Computed values

Task: estimate the PET-MAD-S 1.6 (machine-learned potential) result for Ba2Pb3SnS6 (space group C2) (remark: doubtful: the cell and its end members may not have kept one structure).
Answer: Ba5SnS6–Pb5SnS6 mixing energy (C2/m endmembers as reference) -0.697 meV/atom

Task: estimate the HSE result for SrYScTe4 (space group P2/m, #10) (+1.6% biaxial strain in the (001) plane).
Answer: longest Y–neighbour distance in the first coordination sphere 3.094 Å and strain along the (001) plane normal -1.325 %

Q: What does r2SCAN+rVV10 give for ordered Ta0.5Nb0.5As (space group Pc, #7) (remark: doubtful: it includes the strain energy of another functional's geometry)?
A: The formation energy per atom is -0.7 eV/atom.

Q: What does r2SCAN+SOC give for D022 VPt3 (space group I4/mmm, #139)?
A: The magnetization M is 0.3 μ_B/atom.
When it is measured, the saturation moment per atom is 0.025 μB (4.2 K, high-field magnetization to 150 kOe).

Task: estimate the r²SCAN result for Y3GaN (space group Pm-3m, #221) (+1.6% uniaxial strain along [001]).
Answer: mass density 5.419 g/cm^3, mean distance to the closest neighbouring atom 2.567 Å, shortest bond length from Ga to its first coordination sphere 3.340 Å, longest Ga–neighbour distance in the first coordination sphere 3.372 Å and average strain perpendicular to the loading direction -0.262 %

Q: What does r²SCAN give for ordered Sn0.5GeSi1.5N4 (space group R-3m, #166)?
A: The formation energy per atom is -0.5 eV/atom.

Task: estimate the r²SCAN result for Ca2RuN2 (space group I4/mmm).
Answer: mass density 4.310 g/cm^3, mean distance to the closest neighbouring atom 2.091 Å, a-axis lattice constant 3.633 Å, cell length c 12.22 Å and ⟨d⟩ from the Ca site to its 5 NNs 2.553 Å

Q: What does MACE-MPA-0 (machine-learned potential) give for VW3 (space group Immm, #71)?
A: The formation energy per atom is -0.1 eV/atom.

Task: estimate the r2SCAN+rVV10 result for ordered Cs0.5Na0.5MgSb0.5As0.5 (space group Imm2, #44).
Answer: m_e* 0.17 mₑ

Q: What does PBEsol+D3(BJ) give for Na2La2SeS3 (space group Cm) (remark: doubtful)?
A: The m_e* is 0.52 mₑ.

Task: estimate the GGA-PBEsol result for CsNa2BiBr6 (space group R3) (+2.4% biaxial strain in the (0001) plane, other dimensions held).
Answer: static ε_r 9

Q: What does HSE06+D3(BJ) give for Hf3Se2Te4 (space group P-3m1)?
A: The density of states within about 0.2 eV of the Fermi energy is 0.186 states/eV per atom.

Q: What does GGA-PBEsol give for ordered In0.25Al0.75P0.75As0.25 (space group Amm2, #38)?
A: The V/N is 22 Å³ per atom.

Q: What does DD-r2SCANH give for SrIn2PbCl6 (space group R3, #146)?
A: The theoretical VBM–CBM gap is 5.2 eV.

Task: estimate the PET-MAD-S 1.6 (machine-learned potential) result for ordered Cd0.2Zn0.8Se0.2Te0.8 (space group R3m, #160) (-2.4% biaxial strain in the (10-10) plane).
Answer: V/N 28 Å³ per atom

Task: estimate the GGA-PBEsol result for ordered AlP0.5As0.5 (space group R-3m, #166) (+1.6% biaxial strain in the (0001) plane) (remark: without LO-TO splitting).
Answer: highest phonon wavenumber at q = 0 (without LO–TO splitting) 343 cm-1

Task: estimate the MACE-MPA-0 (machine-learned potential) result for Fe3PbGe2 (space group P-6m2) (on the lattice of Fe3Sn2Pb).
Answer: lowest optical-branch frequency at the BZ center (negative for an imaginary mode) 84.44 cm-1

Task: estimate the GGA-PBEsol result for Te (tellurium) (space group P3121, #152).
Answer: C44 45.58 GPa, Voigt-Reuss-Hill Poisson ratio ν_VRH 0.236, longitudinal sound speed in the polycrystalline material 3.203 km s⁻¹, shear sound speed (polycrystalline) 1.883 km s⁻¹ and Debye temperature derived from elastic moduli 195.7 K
In the lab, it shows a C44 of 32.7 GPa (single crystal), a Poisson's ratio of 0.33 (hexagonal), a longitudinal speed of sound of 2610 m/s (hexagonal, 293 K), a transverse speed of sound of 1.41 km/s (polycrystal, 98% dense, ultrasonic pulse-echo) and a Debye temperature of 153 K (low temperature limit).

Task: estimate the mTASK result for CuMn2As2O8 (space group P-1, #2) (on the lattice of CuZn2As2O8).
Answer: magnetization M 0.8 μ_B/atom

Task: estimate the rVV10 result for Ga2Se2S (space group Cm) (remark: without LO-TO splitting).
Answer: highest phonon wavenumber at q = 0 (without LO–TO splitting) 325 cm-1

Task: estimate the HISS result for In2TeMoO8 (space group Cmmm, #65) (remark: doubtful).
Answer: m_e* 1.05 mₑ

Q: What does HSE12s give for TaRhNiAu (space group I-4m2, #119)?
A: The V/N is 14 Å³ per atom.

Q: What does HSE06+D3(BJ) give for MgThI2Br4 (space group C2/m)?
A: The theoretical VBM–CBM gap is 4.0 eV.

Q: What does GGA-PBEsol give for ordered GaAs0.5Sb0.5 (space group P3m1, #156) (remark: without LO-TO splitting)?
A: The highest phonon wavenumber at q = 0 (without LO–TO splitting) is 253 cm-1.

Q: What does revPBE0+SOC give for CuAgHgSnSe4 (space group I-4)?
A: The theoretical VBM–CBM gap is 0.8 eV.

Q: What does DFT-LDA give for ordered ZrIn0.5Al0.5 (space group P4/mmm, #123) (+0.5% biaxial strain in the (100) plane)?
A: The V/N is 20 Å³ per atom.

Q: What does vdW-DF-C09 give for SO2 (sulfur(IV) oxide) (space group P21, #4) (at 3 GPa)?
A: The V/N is 13 Å³ per atom.
As measured, SO2 (Aea2) at ambient pressure has a volume of 18.45 Å³/atom (143 K, diffraction).

Task: estimate the GGA-PBEsol result for Sr2HfSe4 (space group I4/mmm, #139) (on the lattice of Ba2HfSe4).
Answer: lowest optical-branch frequency at the BZ center (negative for an imaginary mode) -47.76 cm-1

Q: What does GGA-PBEsol give for Cu3In2Ge (space group P6/mmm, #191)?
A: The theoretical VBM–CBM gap is 0.0 eV.

Q: What does optPBE-vdW give for AgTlI2 (space group I4/mcm, #140) (at 1 GPa)?
A: The theoretical minimum direct band gap is 1.636 eV.

Q: What does r2SCAN+D3(BJ) give for CaAu2Al (space group R-3m, #166)?
A: The theoretical VBM–CBM gap is 0.0 eV.

Q: What does BLYP+SOC give for SrMgCu2Si2 (space group P-3m1, #164) (on the lattice of SrMgPt2Si2)?
A: The theoretical VBM–CBM gap is 0.0 eV.